Simulation summary

Crystal & Symmetry & Theory & Remark & Magnetization M [Bohr magnetons per atom] & observed \\
\hline
pyrophanite (MnTiO₃) & R3̄ & PBEsol & in its own antiferromagnetic order & 0.00 & - \\
hexagonal FeGe & P6/mmm & AM05 & in its own antiferromagnetic order & 0.00 & FeGe (cubic B20, P213): saturation moment per atom 0.5 μB \\
Heusler Ru₂MnSi & Fm3̄m & MS2 & in its own antiferromagnetic order & 0.00 & - \\
GdAl2 & Fd-3m & rVV10 & - & 2.46 & saturation moment per atom 2.33 μB (C15) \\
tetragonal V₅Ge₃ & I4/mcm & OFR2 & - & 0.00 & - \\
spinel MnFe₂O₄ & Fd3̄m & revPBE & - & 0.71 & saturation moment per atom 0.714 μB (extrapolated to 0 K) \\
orthorhombic CuSO₄ & Pnma & rev-vdW-DF2 & in its own antiferromagnetic order & 0.00 & - \\
hexagonal Mn₅Si₃ & P6₃/mcm & PBEsol & in its own antiferromagnetic order & 0.00 & - \\
rock salt CoO & - & PBE & in its own antiferromagnetic order & 0.00 & - \\
B2 LuIr & - & vdW-DF3-opt2 & - & 0.00 & - \\
tetragonal CeRhIn₅ & P4/mmm & revPBE & - & 0.13 & - \\
orthorhombic Cr₃C₂ & Pnma & BLYP & - & 0.00 & - \\
L12 LuPt3 & Pm-3m & r²SCAN & - & 0.00 & - \\
monoclinic EuPO₄ & P2₁/c & LAK & - & 1.00 & - \\
fcc Ca & Fm-3m & vdW-DF2 & - & 0.00 & - \\
post-perovskite CaIrO₃ & - & optB86b-vdW & in its own antiferromagnetic order & 0.00 & saturation moment per atom 0.008 μB (polycrystal, 5 K, SQUID magnetometry) \\
orthorhombic FeSi₂ & Cmce & BLYP & - & 0.00 & - \\
Ti2Ga & P63/mmc & MS2 & - & 0.00 & - \\
hexagonal Y₅Sn₃ & P6₃/mcm & PBE0 & - & 0.00 & - \\
monoclinic K₂EuGeSe₅ & P2₁/c & revPBE & it relaxed far from the starting structure; in its own antiferromagnetic order & 0.00 & - \\
rutile FeF₂ & P4₂/mnm & r²SCAN+U & in its own antiferromagnetic order & 0.00 & FeF2 (amorphous): saturation moment per atom 1.3 μB (film, approximate; saturated at high field, below 21 K, magnetization) \\
orthorhombic Fe₄O₅ & Cmcm & HSE06+D3 & D3 may have made this false; in its own antiferromagnetic order & 0.00 & - \\
cubic Ni₂HfGa & Fm3̄m & r²SCAN & - & 0.00 & - \\
iseite (Mn₂Mo₃O₈) & - & r²SCAN & - & 0.00 & - \\
hexagonal Mn₃Sn & P6₃/mmc & r²SCANh & in its own antiferromagnetic order & 0.00 & - \\
Mn2SiO4 & Pnma & r²SCANh & in its own antiferromagnetic order & 0.00 & - \\
orthorhombic DyFeO₃ & Pnma & PBE+D3 & in its own antiferromagnetic order; 4f moments left out & 0.00 & - \\
cubic HgCr₂S₄ & Fd3̄m & PBE+D3 & D3 may have made this false & 0.86 & saturation moment per atom 0.78 μB (spinel, in a saturating field, metamagnetic, spiral order in zero field) \\
rock salt EuS & Fm3̄m & LAK & - & 3.50 & saturation moment per atom 3.42 μB \\
trigonal Mn₂ZnAs₂ & P3̄m1 & PBE & in its own antiferromagnetic order & 0.00 & - \\
triclinic FeGe(OH)₆ & P1 & revPBE+D3 & D3 may have made this false & 0.29 & - \\
Ce15B8N25 & R-3c & revPBE+D3 & - & 0.02 & - \\